crystal & symmetry & system & measured & method & remark & result \\
\hline
Zn$_{3}$NaB & P6/mmm, No. 191 & under 6 GPa pressure & - & DFT (PBE) & doubtful & N(E) within ~0.2 eV of E$_{F}$ 0.265 states/eV per atom \\
WNbS2Te2 & P-6m2 & - & - & PET-OMAD-S (machine-learned potential) & doubtful: it includes the strain energy of another functional's geometry & formation energy -0.58 eV per atom \\
CaK$_{2}$C$_{2}$O$_{6}$ & R-3m, No. 166 & -3% (10-10) biaxial strain & - & MACE-MPA-0 (machine-learned potential) & - & strain energy 7.283 meV per atom; avg. in-plane stress (+ = tension) -2.803 GPa \\
YNbO4 & P21/c & -1.2% uniaxial strain along [001] & unstrained YNbO4 (C2/c): volume = 12.36 Å³/atom (diffraction) & DFT (PBE) & - & volume 13.3 Å³ per atom \\
AlNaSTe & Pmm2, No. 25 & - & - & MACE-MPA-0 (machine-learned potential) & - & volume 28.8 Å³ per atom \\
Ti3Ta5C4 & P3m1 & - & - & PET-OMat-S (machine-learned potential) & - & arithmetic mean of the Voigt and Reuss shear moduli 24.25 GPa; E$_{Hill}$ 69.92 GPa; elastic stiffness c11 269.4 GPa; elastic stiffness c12 239.4 GPa; elastic stiffness c13 113.3 GPa; elastic stiffness c33 336.6 GPa \\
gallium orthophosphate & I-4, No. 82 & - & - & PET-OMAD-S (machine-learned potential) & - & arithmetic mean of the Voigt and Reuss shear moduli 22.15 GPa; E$_{Hill}$ 51.08 GPa; elastic stiffness c11 56.41 GPa; elastic stiffness c12 -9.08 GPa; elastic stiffness c13 20.41 GPa; elastic stiffness c33 55.04 GPa \\
Zn$_{5}$Ni$_{4}$Pt & C2/m, No. 12 & uniaxial [100] strain of +1.5% & - & DFT (PBEsol) & - & unit-cell edge length a 7.775 angstrom; lattice parameter b 3.772 angstrom; unit cell dimension c 8.298 angstrom; theoretical density 10.37 g/cm³; average nearest-neighbour interatomic distance 2.480 angstrom; shortest Ni nearest-neighbour distance 2.455 angstrom \\
CdPb2ZnO4 & P4mm & at 3 GPa & - & HSE06@PBE & - & theoretical lowest direct bandgap 1.510 eV \\
Ca2TiCrO6 & P4/mmm & - & - & PET-OMat-S (machine-learned potential) & - & arithmetic mean of the Voigt and Reuss shear moduli 81.97 GPa; E$_{Hill}$ 211.7 GPa; elastic stiffness c11 262.7 GPa; elastic stiffness c12 121.8 GPa; elastic stiffness c13 124.6 GPa; elastic stiffness c33 254.0 GPa \\
TiZrHf$_{2}$O$_{8}$ & Cm, No. 8 & - & - & DFT (PBE) & - & unit-cell edge length a 11.92 angstrom; lattice parameter b 3.548 angstrom; unit cell dimension c 6.171 angstrom; theoretical density 8.064 g/cm³; average nearest-neighbour interatomic distance 2.088 angstrom; lattice parameter β (conventional cell) 99.95 deg \\
orthorhombic Ni$_{4}$B$_{3}$ & - & -3% (001) biaxial strain & - & DFT (r2SCAN) & - & N(E) within ~0.4 eV of E$_{F}$ 0.321 states/eV per atom; strain energy 21.24 meV per atom; avg. in-plane stress (+ = tension) -14.13 GPa \\
AlCuCo & F-43m, No. 216 & - & - & DFT (LDA) & - & N(E) within ~0.2 eV of E$_{F}$ 0.998 states/eV per atom; average v$_{F}$ 2.669 10⁵ m/s; spin polarization near E$_{F}$ -34.81 %; maximum local spin moment 0.526 μB \\
Sn$_{2}$Cs$_{2}$Cl$_{3}$Br$_{3}$ & P-4m2, No. 115 & - & - & DFT (PBE) & - & effective mass of electrons 0.17 m_0 \\
Ni4GePt & P-6m2 & - & - & DFT (r2SCAN) & - & theoretical density 11.53 g/cm³; average nearest-neighbour interatomic distance 2.402 angstrom; unit-cell edge length a 4.087 angstrom; unit cell dimension c 5.004 angstrom; mean distance d$_{avg}$ of the 11 nearest atoms from the Pt site 2.557 angstrom \\
GaIn$_{3}$SbP$_{3}$ & R3m, No. 160 & -0.5% (0001) biaxial strain & - & DFT (LDA) & - & volume 25.3 Å³ per atom \\
ReVS2Se2 & P3m1 & at 1.5 GPa & - & SCAN & - & N(E) within ~0.2 eV of E$_{F}$ 0.821 states/eV per atom \\
ordered Ga$_{1.5}$Al$_{0.5}$O$_{3}$ & R3, No. 146 & uniaxial [0001] strain of +1.5% & - & PET-OMat-S (machine-learned potential) & - & volume 9.8 Å³ per atom \\
ordered In$_{0.5}$Ga$_{0.5}$N & P3m1, No. 156 & +3.6% shear deformation between [0001] and [1-100] & In0.5Ga0.5N (alloy, wurtzite, P63mc): band gap = 1.75 eV (film, 295 K, optical absorption) & HSE06@PBE & - & theoretical E$_{gap}$ 1.32 eV \\
GeSi$_{13}$ & R3m, No. 160 & - & - & TPSS & - & effective mass of electrons 0.27 m_0 \\
lonsdaleite germanium & - & relaxed from the hexagonal diamond structure & Ge (diamond cubic, Fd-3m): bulk modulus = 77 GPa & DFT (PBE) & - & bulk modulus 59 GPa \\
PdPt$_{3}$GeSi$_{3}$ & Pm, No. 6 & - & - & DFT (PBEsol) & - & unit-cell edge length a 5.620 angstrom; lattice parameter b 3.588 angstrom; unit cell dimension c 6.003 angstrom; theoretical density 11.64 g/cm³; average nearest-neighbour interatomic distance 2.434 angstrom; lattice parameter β (conventional cell) 90.09 deg \\
PtPdSi2 & Pmn21 & -3% uniaxial strain along [100] & - & DFT (r2SCAN) & - & N(E) within ~0.2 eV of E$_{F}$ 0.269 states/eV per atom; strain energy 4.679 meV per atom; stress along the uniaxial loading direction (positive for tension) -3.255 GPa \\
Mo$_{2}$VSi$_{6}$ & Fmmm, No. 69 & -1.5% (100) biaxial strain & - & MACE-MPA-0 (machine-learned potential) & - & strain energy 10.41 meV per atom; avg. in-plane stress (+ = tension) -8.520 GPa \\
zinc blende ZnS & - & - & - & DFT (PBE) & - & relative energy E$_{rel}$ (reference: P63mc structure) -1.44 meV per atom \\
CaCeFe2O6 & R32 & at 4 GPa & - & DFT (PBEsol) & - & magnetization M 0.52 μ_B/atom \\
Al$_{2}$GaScN$_{4}$ & Pm, No. 6 & -0.8% (001) biaxial strain & - & mBJ & - & effective mass of electrons 0.38 m_0 \\
Ni$_{4}$Co$_{2}$FeMn & Pmm2, No. 25 & - & - & MEAM (force field) & - & bulk modulus 187 GPa \\
ordered Ta$_{0.75}$Nb$_{0.25}$Ir & I4/mmm, No. 139 & - & - & rSCAN & - & N(E) within ~0.2 eV of E$_{F}$ 0.738 states/eV per atom \\
SRO & Imma, No. 74 & - & SrRuO3 (perovskite, Pnma): ordered moment = 1.4 μB (for Ru, neutron diffraction) & PW91 & - & N(E) within ~0.4 eV of E$_{F}$ 0.538 states/eV per atom; spin polarization near E$_{F}$ -26.63 %; maximum local spin moment 1.311 μB \\
SiCO$_{4}$ & Cmmm, No. 65 & under 15 GPa pressure & - & PBE+D3(BJ) & - & theoretical E$_{gap}$ 2.03 eV \\
SnAg$_{6}$Sb & Pmm2, No. 25 & +1% (001) biaxial strain & - & DFT (PBEsol) & - & unit-cell edge length a 4.796 angstrom; lattice parameter b 6.018 angstrom; unit cell dimension c 5.137 angstrom; theoretical density 9.941 g/cm³; average nearest-neighbour interatomic distance 2.922 angstrom; shortest Ag nearest-neighbour distance 2.906 angstrom \\